Simulation summary

Pt11HfS24 [R-3, #148] was studied in HSE06, where its calculated band gap equals 1.22 eV. PbTiO4 [I41md, #109] was studied in r²SCAN+rVV10, where its volume equals 12.1 Å3/atom. Within r²SCAN, Ag2AuBr6 [P21/c, #14] is found to have a modulus of rigidity (G) of 6 GPa and an elastic modulus (E) of 15 GPa. NaCaPt2Ge(101) surface [C2, #5] was studied in r²SCAN, where its E_surf equals 0.93 J/m^2. Within r²SCAN, Ti3N2 [C2/m, #12] is found to have a density of 5.05 g/cm³, an energy relative to competing phases of 5 meV atom⁻¹, a crystal binding energy relative to isolated atoms of 6.40 eV per atom and a DOS at EF of 0.55 per eV per atom. Within r²SCAN, Ba2GdInSe5 [Cmc21, #36] is found to have a formation energy of -1.92 eV per atom. In2O3 (diindium trioxide) [Pnma, #62] was studied in HSE06, where its minimum vertical separation between the two lowest conduction bands near the CBM (HSE06, up to 5 eV) equals 1.84 eV. Within r²SCAN, Co7Pd24Pb [Pm-3m] is found to have a formation energy of -0.02 eV per atom. GdBrF2 [R-3m] was studied in HSE06, where its calculated band gap equals 6.10 eV. Within r²SCAN, Cr2B [Fddd] (no spin) is found to have a density of 6.88 g/cm³, a crystal binding energy relative to isolated atoms of 4.61 eV per atom and a DOS at EF of 0.827 per eV per atom. In experiments on Cr2B (orthorhombic, Fddd), the density is 6.53 g/cm³ (calculated from the unit cell). Ti3Al5 [P4/mmm] (no spin) was studied in r²SCAN, where its density equals 3.59 g/cm³, its crystal binding energy relative to isolated atoms equals 4.32 eV per atom and its DOS at EF equals 0.749 per eV per atom. Hf2CuGe2(211) surface [P4/mbm, #127] was studied in the study of adsorption in HSE06 (starting from r²SCAN's structures), where its adsorption energy E_ads of H at the HSE06 level equals -1.062 eV, its CO adsorption energy (HSE06) equals -1.90 eV and its ΔE_ads(H) − ΔE_ads(CO) (HSE06) equals 0.84 eV. Within r²SCAN, LaY3Sc4O12(12-1) surface [Pm, #6] is found to have an E_surf of 1.32 J/m^2. Ba2InSbSe5 [Cmc21, #36] was studied in r²SCANh, where its calculated band gap equals 1.62 eV. As measured, Ba2InSbSe5 (Cmc21) has a band gap of 1.92 eV (powder). Y3ReB7 [Cmcm, #63] was studied in r²SCAN, where its density equals 6.70 g/cm³, its energy relative to competing phases equals -29 meV atom⁻¹, its crystal binding energy relative to isolated atoms equals 6.42 eV per atom and its DOS at EF equals 0.30 per eV per atom. Nb2WMo [Immm, #71] was studied in r²SCAN, where its compression modulus equals 235 GPa.